Calculated properties

- LaBi2O4Cl (P4/mmm): r2SCAN+rVV10 absorption edge at α = 10 μm⁻¹ 3.817 eV, reflectance R at λ = 589 nm 18.32 %, optical constant n at 589 nm 2.495, 589 nm extinction coefficient 0.050, optical constant n at 193 nm 2.583, 193 nm extinction coefficient 1.721
- TaW6Co (#123), constrained to the TaW6Mo lattice: HSE12s magnetization M 0.29 μB per atom
- TaCo3 (P63/mmc): r2SCAN mean atomic volume 11.7 Å3/atom [lab value: TaCo3 (Pm-3m): volume 12.36 Å³/atom (diffraction)]
- IrRu6 (#166): GFN1-xTB (tight binding) mean atomic volume 14.2 Å3/atom
- CdSbAs (#156): r2SCAN (remark: without LO-TO splitting) highest optical phonon frequency at Γ 167 cm^-1
- AgAlSiS4 (#82): PBEsol electron effective mass m* 0.40 m0
- Rb2SBr4 (I4/mmm): PBEsol mean atomic volume 36.4 Å3/atom
- Rh2Co (#12), ε_[010] = +1.5%, uniaxial: PBEsol+DMFT max. long-lived d moment (PM state) 0.986 μB, largest instantaneous d-shell magnetic moment 1.740 μB, mass enhancement m*/m 1.930
- C10Br8N2 (P21/c), at 3 GPa: HSE06+D3(BJ) electron effective mass m* 1.62 m0
- PuCoC2 (#38), +2.25% (001) biaxial strain: r2SCAN density of electronic states g(E) within roughly 0.2 eV on either side of the Fermi level 0.588 states/eV per atom, average v_F 1.034 10⁵ m/s, near-E_F spin polarization 77.78 %, highest spin magnetic moment among all atomic sites 4.631 μB, strain energy 10.35 meV per atom, average of the two in-plane principal stresses (tension taken as positive) 5.824 GPa
- MnB2GeO6 (#148), magnetic moments reversed on every other (0001) plane: PBEsol mean atomic volume 9.1 Å3/atom
- ScPt5As (#123): revTPSS (remark: doubtful: it includes the strain energy of another functional's geometry) heat of formation -0.73 eV per atom